triclinic CdReCO6 in P-1, No. 2
functional: DFT-r2SCAN
volume per atom: 16 A^3/atom

orthorhombic RbKCoH5 in Imma, No. 74
functional: DFT-r2SCAN
volume per atom: 15 A^3/atom

SrNiIn2 in Cmcm
functional: DFT-r2SCAN
volume per atom: 23 A^3/atom

monoclinic SnI2O6F2 in P21, No. 4
functional: r2SCAN+rVV10
volume per atom: 14 A^3/atom
expt.: volume = 14.82 Å³/atom (293 K, diffraction)

KSi2N3 in Cmc21
functional: DFT-HSE06
volume per atom: 11 A^3/atom

tetragonal LiTcO2F4 in P-421m, No. 113
functional: r2SCAN+rVV10
volume per atom: 12 A^3/atom

NaTaKr2F6 in Fm-3m
functional: r2SCAN+rVV10
volume per atom: 18 A^3/atom

monoclinic RbNaSiO3 in Pc, No. 7
functional: DFT-PBEsol
volume per atom: 15 A^3/atom

EuBN in Cmcm
functional: DFT-r2SCAN
volume per atom: 13 A^3/atom

BaPdBi in P-6m2
functional: DFT-r2SCAN
volume per atom: 32 A^3/atom

tetragonal Zr3Tc2Hg in P4/mmm, No. 123
functional: DFT-r2SCAN
volume per atom: 19 A^3/atom

Bi2O2Se in I4/mmm
functional: r2SCAN+D4
volume per atom: 18 A^3/atom
expt.: volume = 18.49 Å³/atom (diffraction)